formula & symmetry & system & theory & computed band gap [eV] & lab value \\
\hline
InSbSSe2 & P3m1, No. 156 & - & HSEsol & 0.78 & - \\
V & Im-3m & - & DFT-LDA & 0.00 & band gap = 0 eV (a metal, no gap) \\
MgCaGe(001) & Pnma, No. 62 & 4.1 Å thick film & HSEsol+SOC & 0.70 & - \\
AuScBaSe3(010) & P21/m, No. 11 & 8.1 Å thick film & HISS & 2.84 & - \\